{"formula": "BiFeTe", "sg": "P21/c", "xc": "PET-OMat-S (machine-learned potential)", "E_f [eV per atom]": 0.02}
{"formula": "Zn4Ru2Y3", "sg": "C2/m", "xc": "PBEsol", "K0 [GPa]": 85}
{"formula": "Hf6ZrTiP2", "sg": "P4/mmm", "xc": "SevenNet-l3i5 (machine-learned potential)", "E_f [eV per atom]": -0.06}
{"formula": "Ni3Co5Ru2", "sg": "P3m1", "xc": "PBEsol", "density of states within about 0.2 eV of the Fermi energy [states/eV per atom]": 1.150, "spin polarisation near the Fermi level [%]": -36.23, "maximum atom-resolved spin moment [μB]": 1.716}
{"formula": "CuRh", "sg": "I41/amd", "xc": "r2SCAN+rVV10", "remark": "doubtful: it includes the strain energy of another functional's geometry", "E_f [eV per atom]": 0.07}
{"formula": "2H-tungsten diselenide", "measured": "WSe2 (2H (Bernal-stacked) bilayer, P63/mmc): hole mass 0.38 m_e (few layers, 2 layers, scanning SET compressibility)", "xc": "TASK", "hole eff. mass (directional harmonic avg.) [m₀]": 0.785}
{"formula": "ZrAg3F7", "sg": "R3m", "xc": "r2SCAN", "electron effective mass [m₀]": 0.64}
{"formula": "VTi2Te4", "sg": "P-1", "case": "+2.4% biaxial strain parallel to (001)", "xc": "PBEsol", "net magnetization [Bohr magnetons per atom]": 0.00}
{"formula": "TiNi2Ga", "sg": "P4/mmm", "case": "on the lattice of TiNi2Al", "xc": "PET-OMat-S (machine-learned potential)", "min. optical phonon freq. at Γ (imag. as negative) [1/cm]": 131.1}
{"formula": "Ru5Rh3", "sg": "P2/m", "case": "2 GPa", "xc": "r2SCAN", "cell length a [Å]": 4.645, "b-axis lattice constant [Å]": 2.671, "unit-cell parameter c [Å]": 8.878, "D_calc [g/cm³]": 12.46, "average nearest-neighbor distance ⟨dNN⟩ [Å]": 2.664, "shortest Ru nearest-neighbour distance [Å]": 2.657}
{"formula": "InAlGa2Mn2", "sg": "Pmm2", "case": "ordered, space group Pmm2, 0% unlike pairs", "xc": "r2SCAN", "net magnetization [Bohr magnetons per atom]": 0.75}
{"formula": "MgK2Cl2Br2", "sg": "I4/mmm", "xc": "PBEsol", "electron effective mass [m₀]": 0.36}
{"formula": "Bi3Ca7O2", "sg": "I4/mmm", "xc": "MACE-MPA-0 (machine-learned potential)", "V/N [Å³/atom]": 26.2}
{"formula": "TlBiAg2Se4", "sg": "C2/m", "xc": "PET-OMat-S (machine-learned potential)", "Hill-averaged shear modulus GH [GPa]": 15.75, "E_VRH [GPa]": 43.13, "Poisson's ratio (Voigt–Reuss–Hill average)": 0.369, "aggregate compressional wave velocity VP [km/s]": 3.083, "aggregate shear-wave velocity VS [km/s]": 1.404, "Debye temperature from elastic wave velocities [K]": 162.1}
{"formula": "D022 zirconium trialuminide", "sg": "I4/mmm", "measured": "ZrAl3 (tetragonal, I4/mmm): band gap 0 eV (a metal, no gap)", "xc": "MS-B86bl", "calculated band gap [eV]": 0.00}
{"formula": "CdInGaGeN4", "sg": "I-4", "case": "-2% uniaxial strain along [100]", "xc": "r2SCAN", "V/N [Å³/atom]": 13.2}